formula  symmetry  system  theory  remark  result  measured
Cd3Zn2S5  No. 8  (010) surface, 5.9 Å thick film  DFT (PBEsol)  -  computed direct gap Eg,dir 1.927 eV  -
GaBO2S  No. 46  (010) surface, 9.0 Å thick film  DFT (PBE)  -  computed direct gap Eg,dir 1.254 eV  -
hexagonal GST-124  No. 166  two-dimensional crystal, 2-layer  DFT (r2SCAN)  -  computed bandgap energy 0.40 eV  -
hexagonal YH3O3  -  -  SevenNet-0 (machine-learned potential)  -  V/N 8.9 Å^3/atom  volume = 8.59 Å³/atom (diffraction)
Mg2Ga3AlO8  No. 8  neutral Mg_{Ga} defect (4-fold site), 28-atom supercell, referenced to the pure elements  MACE-MPA-0+D3(BJ) (machine-learned potential)  -  formation energy -0.62 eV  -
YAl2N3  No. 36  Zn_{Al} defect, dopant: Zn, 8.33%  DFT (PBEsol)  doubtful: the moment doesn't fit the electron count, so bands are partly filled on this k-mesh  net spin magnetisation per cell 0.746 μB; maximum spin magnetic moment on a single atom 0.105 μB  -
titanium monoaluminide (TiAl)  No. 187  (11-20) surface, 8.5 Å thick film  EAM (force field)  -  surface formation energy 1.26 J/m^2  -
B4 magnesium monoxide  -  (11-20) surface, 6.6 Å thick film  DFT (PBEsol)  -  EA 2.63 eV  MgO (Fm-3m): electron affinity = 1 eV
Hf2TiVO8  No. 6  -  hybrid DFT (HSE06)  doubtful  computed largest energy gap near the Fermi level 2.769 eV  -
NaCl-type lithium hydride  -  (110) surface, 9.8 Å thick film  DFT (PBEsol)  -  ionisation energy 4.14 eV  -
TiO2(B)  C2/m  (100) surface, 17.3 Å film  DFT (LDA)  -  surface formation energy 1.00 J/m^2  TiO2 (rutile, P42/mnm): mean surface energy = 2.2 J/m² (anhydrous surface)
ferroelectric lithium metatantalate  No. 161  -  DFT (r2SCAN)  -  highest Gamma-point phonon wavenumber of the calculated cell 917.4 1/cm  -
SnSi2  No. 44  (010) surface, 18.4-Å-thick slab passivated with hydrogen  DFT (PBEsol)  -  γ (relative to bulk and molecular H2) 0.323 J/m^2  -
Hf3TiC2N2  P4mm  -  AM05  -  density of states N(E) averaged over approximately EF ± 0.4 eV 0.233 states/eV per atom  -
MgCuAs  No. 129  (001) surface, 12.5 Å thick film  DFT (PBEsol)  -  computed bandgap energy 0.00 eV  -
RbTlSnF6  No. 156  (11-20) surface, 12.4 Å thick film  DFT (r2SCAN)  -  ionisation energy 7.91 eV  -
Pb2SSe  No. 166  (11-20) surface, 6.4 Å thick film  DFT (PBE)  -  surface formation energy 0.52 J/m^2  -
NbMo3CN3  P3m1  Se substituting for N (site 2 of 3), 1 in 12  DFT (LDA)  doubtful: it includes the strain energy of another functional's geometry  energy of substitution 5.11 eV  -
SnGe3  No. 156  neutral V_{Sn} defect (site 2 of 2), supercell size: 32 atoms, chemical potential limit: Ge-rich  PET-MAD-S 1.6 (machine-learned potential)  -  formation energy 0.66 eV  -
BiGaO3  No. 161  -  PBE+D3(BJ)  -  formation energy -1.60 eV/atom  -
Zn3Pb  No. 221  -  DFT (PBEsol)  -  bulk modulus 58 GPa  -
BaMn2Sb2  I4/mmm  -  DFT (r2SCAN)  not the ground state; doubtful: it includes the strain energy of another functional's geometry  formation energy -0.55 eV/atom  -
YInSc4N6  No. 65  neutral V_{N} defect (site 1 of 4), 24-atom supercell, referenced to the pure elements  DFT (LDA)  -  formation energy 2.25 eV  -
HfZr2CN2  No. 63  -  DFT (PBE)  -  formation energy -1.53 eV/atom  -